First-principles data

Hg5SeTe4 in Cm, (010) surface, 6.8 Å film; DFT (PBEsol); ionization potential: 5.0 eV
monoclinic Cu₃Se₂ in Cm, No. 8, neutral Se-site vacancy, 30-atom cell; DFT (PBEsol) (remark: doubtful); density of states within about 0.4 eV of the Fermi level: 0.439 states/eV per atom
trigonal ZrTa₂C₃ in P3̄m1, No. 164, neutral Ta-site vacancy, 24-atom cell; DFT (PBEsol); mean outward shift of the defect site's first shell of neighbours: 0.057 Å; largest shift of a host atom: 0.067 Å
monoclinic InGaSe₂ in Cm, No. 8; PBE+D3(BJ); hole mass (harmonic mean over directions): 0.151 m_e
orthorhombic Cu₂MnPtS₄ in Fmm2, No. 42; DFT (PBEsol); net moment: 0.2 μB per atom
hexagonal NiFe in P6̄m2, No. 187; DFT (PBE); lattice constant a: 2.511 Å; lattice constant c: 4.128 Å; density: 8.435 g/cm³; mean distance to the nearest neighbour: 2.511 Å; shortest distance between two atoms: 2.511 Å [experiment: NiFe (tetrataenite, P4/mmm): density 8.28 g/cm³]
orthorhombic HfZr₂N₃(001) surface in Immm, No. 71, 14.4 Å film; vdW-DF-cx; work function: 2.3 eV
wurtzite InSb(112̄0) surface, 4.7 Å film; DFT (PBE); ionization potential: 5.0 eV [experiment: InSb (F-43m): ionisation energy 4.8 eV (photoemission threshold)]
AuSn2In2 in C2, Ag substituting for Au (site 1 of 2), 1 in 6; DFT-LDA (remark: doubtful: it includes the strain energy of another functional's geometry); substitution energy: 0.6 eV
orthorhombic SnGeSi₂O₈ in Cmmm, No. 65, neutral Si-site vacancy, 24-atom cell; HSE06 hybrid DFT; calculated widest gap near the Fermi level: 2.248 eV; calculated gap between filled and empty levels: 0.526 eV; net spin moment of the cell: 4 μB; largest spin moment on one atom: 0.700 μB
AlSb in F-43m; r2SCAN meta-GGA; volume: 29 Å³ per atom [experiment: volume 28.86 Å³/atom (diffraction)]
cubic RbCdF3 in Pm-3m, Ba substituting for Rb, 1 in 8; DFT (PBE) (remark: doubtful); substitution energy: -1.3 eV
BiSeI in Pnma, (010) surface, 8.5 Å film; HSE06@PBE; ionization potential: 6.5 eV [experiment: BiSeI (Pnma): ionisation energy 6.3 eV (approximate, BiOI contamination on sample surface)]
orthorhombic NbWMo(001) surface in Cmcm, No. 63, 9.1 Å film; DFT (PBE); surface energy: 2.8 J/m²
orthorhombic PtSi; PET-MAD-S 1.6 (machine-learned potential); energy of formation: -0.7 eV per atom [experiment: formation enthalpy -120 kJ/mol (298.15 K)]
tetragonal RuNiAl₂(110) surface in P4/mmm, No. 123, 10.5 Å film; r2SCAN meta-GGA; density of states within about 0.2 eV of the Fermi level: 0.450 states/eV per atom